* PdO2 [P63mc], +1.5% biaxial strain in the (0001) plane: r2SCAN+rVV10 theoretical band gap 1.14 eV
* Ga₃Al₃Sb₅As [P3m1, #156]: DD-RSH-CAM theoretical band gap 0.59 eV
* Ba₂PoTe [P4/mmm, #123]: PBEsol0 theoretical band gap 2.70 eV
* Zr₃Pt₄Sb₄ [I4̄2m, #121]: HISS theoretical band gap 1.66 eV
* GeSe₂O₆ [P2₁/c, #14], +1% isotropic strain within the (100) plane: hybrid DFT (HSE06) theoretical band gap 5.78 eV; vs experimental value: unstrained GeSe2O6 (P21/c): band gap 5.27 eV (powder, optical diffuse reflectance)
* GaAl₂P₂As [I4̄m2, #119], uniaxially strained by +4.5% along [110], zero transverse strain: DFT (PBEsol) theoretical band gap 1.33 eV
* GaAl₂N₃ [Imm2, #44]: hybrid DFT (HSE06) theoretical band gap 4.51 eV; vs experimental value: GaAl2N3 (alloy, P63mc): band gap 4.87 eV (film, optical transmittance and reflectance)
* Mg₂Al₂S₂Se₃ [P3̄m1, #164], -1.5% uniaxial deformation along [11̄00]: HSE06+D3 theoretical band gap 2.25 eV